Simulation summary

- BeLiP (P4/nmm, no. 129): GGA-PBE unit-cell parameter a 3.604 Å, c-axis lattice parameter 5.996 Å, mass per unit volume 2.001 g/cm^3, average nearest-neighbour interatomic distance 2.344 Å [measured: a = 3.617, c = 6.032 Å, density 1.98 g/cm³ (anti-PbFCl type)]
- Y2MnCoO6 (P-6m2), -2% biaxial strain in the (11-20) plane: GGA-PBEsol (remark: not the ground state; doubtful: the cells may differ in a second way, such as a distortion that only some of them made, so their differences needn't come from the stated change) unit-cell parameter a 3.483 Å, mass per unit volume 5.412 g/cm^3, average nearest-neighbour interatomic distance 1.923 Å, minimum first-shell coordination distance d_min of O 1.807 Å, first-shell O bond distance (max.) 2.601 Å, lattice strain Δd/d_0 of the (112̄0) planes 3.158 %
- Nb₂HfCN₂ (P3m1, no. 156), -1% biaxial strain in the (11-20) plane: r2SCAN meta-GGA unit-cell parameter a 3.150 Å, c-axis lattice parameter 7.666 Å, mass per unit volume 10.11 g/cm^3, average nearest-neighbour interatomic distance 2.203 Å, minimum first-shell coordination distance d_min of N 2.175 Å, first-shell N bond distance (max.) 2.257 Å
- barium nickel tungstate (Ba₂NiWO₆) (Fm3̄m, no. 225): GGA-PBEsol unit-cell parameter a 8.009 Å, mass per unit volume 7.928 g/cm^3, average nearest-neighbour interatomic distance 2.127 Å [measured: a = 8.066 Å (experimental value quoted from Iwakura et al.)]
- VCoKF₆ (C2/c, no. 15): PBE+U unit-cell parameter a 10.47 Å, b-axis length 10.59 Å, c-axis lattice parameter 7.280 Å, interaxial angle β in the conventional cell 133.8 °
- WFeSr₃O₇ (I4mm, no. 107): GGA-PBE unit-cell parameter a 3.929 Å, c-axis lattice parameter 21.66 Å, mass per unit volume 6.104 g/cm^3, average nearest-neighbour interatomic distance 2.108 Å
- ordered Ge₀.₅Si₂.₅N₄ (R3̄m, no. 166), at 3 GPa: GGA-PBE unit-cell parameter a 5.542 Å, c-axis lattice parameter 13.64 Å, mass per unit volume 4.464 g/cm^3, average nearest-neighbour interatomic distance 1.821 Å, minimum first-shell coordination distance d_min of N 1.781 Å, first-shell N bond distance (max.) 1.959 Å
- Ni₆PtCoSi₄ (Pm, no. 6), -0.8% uniaxial strain along [010]: GGA-PBE unit-cell parameter a 5.170 Å, b-axis length 3.691 Å, c-axis lattice parameter 7.248 Å, mass per unit volume 8.627 g/cm^3, average nearest-neighbour interatomic distance 2.321 Å, minimum first-shell coordination distance d_min of Co 2.324 Å
- MoHfN₂ (P6̄m2, no. 187), +0.75% biaxial strain in the (0001) plane: GGA-PBEsol unit-cell parameter a 3.000 Å, c-axis lattice parameter 5.480 Å, mass per unit volume 11.76 g/cm^3, average nearest-neighbour interatomic distance 2.187 Å, minimum first-shell coordination distance d_min of Hf 2.254 Å, first-shell Hf bond distance (max.) 2.254 Å
- TiMoN2 (P-3m1), +0.5% biaxial strain in the (0001) plane: GGA-PBE unit-cell parameter a 2.879 Å, c-axis lattice parameter 5.556 Å, mass per unit volume 7.157 g/cm^3, average nearest-neighbour interatomic distance 2.151 Å, minimum first-shell coordination distance d_min of Ti 2.135 Å, first-shell Ti bond distance (max.) 2.135 Å
- Gd₂Ge₃N₄O₃ (P4̄2₁m, no. 113): PBE+U unit-cell parameter a 7.959 Å, c-axis lattice parameter 5.172 Å
- Al₄InAs₄Sb (Imm2, no. 44), +2.4% uniaxial strain along [100]: DFT-LDA unit-cell parameter a 4.214 Å, b-axis length 4.114 Å, c-axis lattice parameter 28.70 Å, mass per unit volume 4.300 g/cm^3, average nearest-neighbour interatomic distance 2.498 Å, minimum first-shell coordination distance d_min of Al 2.458 Å
- YGa4AlN6 (Cm): GGA-PBE unit-cell parameter a 5.737 Å, b-axis length 9.928 Å, c-axis lattice parameter 5.267 Å, mass per unit volume 5.302 g/cm^3, average nearest-neighbour interatomic distance 1.957 Å, interaxial angle β in the conventional cell 90.15 °
- ordered In₀.₈Al₀.₂N (C2/m, no. 12): GGA-PBEsol unit-cell parameter a 10.68 Å, b-axis length 3.205 Å, c-axis lattice parameter 7.899 Å, mass per unit volume 7.855 g/cm^3, average nearest-neighbour interatomic distance 2.206 Å, interaxial angle β in the conventional cell 119.5 °
- GaScTe₂H₂ (Pmm2, no. 25): GGA-PBEsol unit-cell parameter a 3.350 Å, b-axis length 4.012 Å, c-axis lattice parameter 7.800 Å, mass per unit volume 5.891 g/cm^3, average nearest-neighbour interatomic distance 2.223 Å
- Ag4WO4 (I4/mmm): DFT-LDA unit-cell parameter a 7.032 Å, c-axis lattice parameter 4.831 Å, mass per unit volume 9.445 g/cm^3, average nearest-neighbour interatomic distance 2.077 Å